DFT results

Formula, Space group, Case, Functional, Remark, Result, lab value
1T-NbTe₂, -, -, r²SCAN+D3(BJ), -, unit-cell edge length a 3.685 Å; c-axis length 6.849 Å; ρ 7.176 g cm⁻³; average nearest-neighbor distance 2.796 Å; average distance d_avg from Te to the 3 nearest atoms 2.796 Å, NbTe2 (P-3m1): a = 3.66 Å (nanostructure); NbTe2 (hexagonal): density = 7.6 g/cm³ (298 K)
Zn₄Sc₃Si₂, #189, -, r²SCAN+D3(BJ)-ATM, -, cell volume per atom 16 Å3/atom, -
Sc4Ag2ZnAl, R-3m, "neutral Ag-on-Al antisite, 32-atom cell, from the pure elements", DFT-LDA, doubtful: it includes the strain energy of another functional's geometry, defect formation energy 0.2 eV, -
K2TiF5, Immm, -, r²SCAN, -, E_f -3.4 eV atom⁻¹, -
YHOSe(010), #11, film thickness 9.9 Å, GGA-PBEsol, -, CBM depth below vacuum 2.5 eV, -
TlKCl₂, #225, -, HSE, -, cell volume per atom 29 Å3/atom, -
Ag2PbSnCl6, R3, -, MACE-MPA-0 (machine-learned potential), -, compression modulus 21 GPa, -
YFe2GeP, I4mm, -, HSE, doubtful: it includes the strain energy of another functional's geometry, E_f -0.3 eV atom⁻¹, -